Calculated properties

Compound & Symmetry & Case & Method & Remark & Result & measured \\
\hline
Rb2Na2PBr & P4mm & - & DFT (PBE) & doubtful: the gap is so narrow that the bands may be inverted & m$_e$* 0.11 m0 & - \\
cubic perovskite barium ruthenate & - & +1.5% shear strain between [110] and [001] & DFT (PBE) & - & magnetic moment 0.42 μB per atom & unstrained BaRuO3 (3C cubic perovskite, Pm-3m): saturation moment per atom = 0.16 μB \\
tetragonal Zr$_2$CN & P4/mmm & - & SCAN & - & near-Fermi-level density of states (DOS, window half-width ≈ 0.4 eV) 0.238 states/eV per atom & - \\
tetragonal Sn$_2$SrCaO$_6$ & P4/mmm & - & SevenNet-0 (machine-learned potential) & - & second-order elastic constant C$_{44}$ 66.59 GPa; Poisson's ratio ν$_H$ in the Hill approximation 0.268; polycrystalline longitudinal sound velocity 6.649 km/s; isotropic aggregate V$_S$ 3.745 km/s; Debye temperature from elastic constants 518.8 K & - \\
wurtzite indium(III) antimonide & - & +2.4% uniaxial strain along [1-100] & DFT (PBE) & - & ΔE vs. the undeformed cell 3.201 meV/atom; σ (uniaxial, tension positive) 1.227 GPa & - \\
monoclinic Zr$_2$Hf$_3$C$_4$N & Cm & -3% biaxial strain in the (100) plane & DFT (PBEsol) & - & near-Fermi-level density of states (DOS, window half-width ≈ 0.2 eV) 0.166 states/eV per atom; average in-plane stress (tensile positive) -19.03 GPa & - \\
trigonal AlIn$_2$Sb$_3$ & P3m1 & - & PET-MAD-S 1.6 (machine-learned potential) & - & min. optical phonon freq. at Γ (imag. as negative) 24.92 cm-1 & - \\
orthorhombic TiSiO$_4$ (titanium orthosilicate) & Cmmm & - & DFT (PBE) & - & hole effective mass m$_h$* harmonically averaged over directions 1.895 m0; arithmetic mean of the Voigt and Reuss shear moduli 144.5 GPa; Hill-averaged Young's modulus 360.0 GPa; Poisson's ratio ν$_H$ in the Hill approximation 0.245; polycrystalline longitudinal sound velocity 10.17 km/s & - \\
orthorhombic La-123 & - & +2% biaxial strain in the (001) plane & LDA+U & - & near-Fermi-level density of states (DOS, window half-width ≈ 0.4 eV) 0.432 states/eV per atom & - \\
orthorhombic Mo$_3$Co & Immm & on the lattice of WMo3 & DFT (PBEsol) & - & near-Fermi-level density of states (DOS, window half-width ≈ 0.2 eV) 1.067 states/eV per atom; avg. Fermi velocity v$_F$ 3.573 10⁵ m/s; spin polarisation near the Fermi level -9.71 %; largest on-site spin moment 1.409 μB; unscreened plasma energy averaged over polarisation directions 5.367 eV; direction-averaged ρλ 7.316 10⁻¹⁶ Ω m² & - \\
α′-FeCo & - & +2% biaxial strain in the (001) plane, other dimensions held & r2SCAN+rVV10 & - & near-Fermi-level density of states (DOS, window half-width ≈ 0.2 eV) 0.306 states/eV per atom; avg. Fermi velocity v$_F$ 7.241 10⁵ m/s; spin polarisation near the Fermi level -11.53 %; largest on-site spin moment 3.083 μB & unstrained FeCo (CuZn type, Pm-3m): ordered moment = 3 μB (for Fe, ordered state) \\
Ga3AlP2As2 & Cm & - & DFT (PBEsol) & - & ΔE$_f$ -0.38 eV/atom & - \\
hexagonal Cs$_2$Pt (cesium platinide) & P6$_3$/mmc & - & DFT (PBEsol) & doubtful & volume per atom 35.7 A^3/atom & - \\
orthorhombic Al$_6$Cu$_5$Pt & Pmmm & - & DFT (PBE) & - & volume per atom 13.7 A^3/atom & - \\
Ni2GeSi & Pmc21 & -3% biaxial strain in the (001) plane & SevenNet-l3i5 (machine-learned potential) & - & ΔE vs. the undeformed cell 9.355 meV/atom; average in-plane stress (tensile positive) -3.954 GPa & - \\
SnSb$_2$Te$_4$ & - & freestanding sheet, +3% uniaxial strain in its plane, at right angles to a shortest lattice vector & PBE0@PBE & - & calculated minimum direct band gap 1.341 eV & - \\
cubic EuMg & Pm$\bar{3}$m & -2% uniaxial strain along [001] & DFT (r2SCAN) & - & magnetic moment 3.63 μB per atom & - \\
orthorhombic TaBiPb$_2$O$_6$ & Pmm2 & - & DFT (PBE) & - & m$_e$* 0.55 m0 & - \\
trigonal Au$_3$CsO$_2$ & P$\bar{3}$m1 & - & DFT (PBEsol) & - & calculated minimum direct band gap 1.752 eV & - \\
tetragonal Ba$_2$AlTaO$_6$ (barium aluminum tantalate) & P4/mmm & - & r2SCAN+D3(BJ)-ATM & - & calculated minimum direct band gap 1.734 eV & - \\
tetragonal CoLiCsF$_4$ & P4/mmm & at 1.5 GPa & DFT (PBE) & - & magnetic moment 0.00 μB per atom & - \\
monoclinic MoTiSi$_2$ & P2$_1$/m & -1.2% uniaxial strain along [001] & DFT (PBEsol) & - & near-Fermi-level density of states (DOS, window half-width ≈ 0.2 eV) 0.499 states/eV per atom; ΔE vs. the undeformed cell 1.191 meV/atom; σ (uniaxial, tension positive) -2.363 GPa & - \\
hexagonal Ni$_6$BSi$_2$ & P$\bar{6}$2m & -0.8% uniaxial strain along [0001] & DFT (PBE) & - & near-Fermi-level density of states (DOS, window half-width ≈ 0.2 eV) 0.447 states/eV per atom & - \\
monoclinic SnTi$_5$N$_6$ & C2/m & - & PET-OMat-S (machine-learned potential) & - & ΔE$_f$ -1.21 eV/atom & - \\
orthorhombic C (carbon) & Cmcm & - & CHGNet 0.3.0 (machine-learned potential) & - & volume per atom 6.2 A^3/atom & C (Fd-3m): volume = 5.67 Å³/atom (323 K, diffraction) \\
rhombohedral Zn$_3$GeO$_4$ & R3m & +1% biaxial strain in the (0001) plane, other dimensions held & rev-vdW-DF2 & - & ΔE vs. the undeformed cell 1.818 meV/atom; average in-plane stress (tensile positive) 2.573 GPa & - \\
orthorhombic CoFeS$_2$ & Imm2 & - & DFT (PBE) & - & near-Fermi-level density of states (DOS, window half-width ≈ 0.2 eV) 0.736 states/eV per atom & - \\
tetragonal In (indium) & I4$_1$/amd & - & DFT (PBEsol) & doubtful & avg. Fermi velocity v$_F$ 12.78 10⁵ m/s & - \\
cubic CaCl$_2$ (calcium chloride) & Fm$\bar{3}$m & - & GW (G₀W₀@PBE) & - & calculated band-gap energy 7.58 eV & CaCl2 (Pnnm): band gap = 10.5 eV (single crystal, XPS and quantum yield) \\
rhombohedral MgGeO$_3$ (magnesium metagermanate) & R32 & +0.8% biaxial strain in the (11-20) plane & DFT (PBE) & doubtful & hole effective mass m$_h$* harmonically averaged over directions 2.450 m0 & - \\
trigonal SnGe$_4$Si & P3m1 & - & DFT (PBE) & - & volume per atom 25.2 A^3/atom & - \\
Heusler InCo$_2$Fe & - & +2% uniaxial strain along [111] & RPBE & doubtful & near-Fermi-level density of states (DOS, window half-width ≈ 0.2 eV) 0.347 states/eV per atom; spin polarisation near the Fermi level 17.69 % & - \\